IrAgS2 (R-3m) / DFT-HSE06 / volume per atom: 17.6 Å3/atom
Lu2C (P-3m1) / r²SCAN-L / volume per atom: 20.8 Å3/atom
Au2ScMg (Fm-3m) / HSEsol / volume per atom: 18.0 Å3/atom
PbCsBr3 (I4/mcm), +0.8% equibiaxial strain in (110) / DFT-PBEsol / volume per atom: 39.6 Å3/atom [experimental value: unstrained PbCsBr3 (Pnma): volume = 39.66 Å³/atom (293 K, diffraction)]
2H-NiBaO3 / DFT-r2SCAN / volume per atom: 13.2 Å3/atom [experimental value: volume = 13.20 Å³/atom (diffraction)]
As4S3O (P1), -3% equibiaxial strain in (001) / DFT (LDA) / volume per atom: 19.1 Å3/atom
Rh2CaC2 (Fddd) / DFT-PBEsol / volume per atom: 13.4 Å3/atom
W2ZrSi6 (C222) / WC / volume per atom: 14.3 Å3/atom
ordered K0.5Na0.5InIBr (P2/m) / DFT-HSE06 / volume per atom: 38.8 Å3/atom
Ni4ZrTiHfSb4 (I-4) / PET-OMat-S (machine-learned potential) / volume per atom: 19.7 Å3/atom
ordered AuGaSe1.5Te0.5 (C2) / DFT-PBEsol / volume per atom: 25.1 Å3/atom
MoTiS4 (R3m) / HSE06+D3(BJ) / volume per atom: 17.2 Å3/atom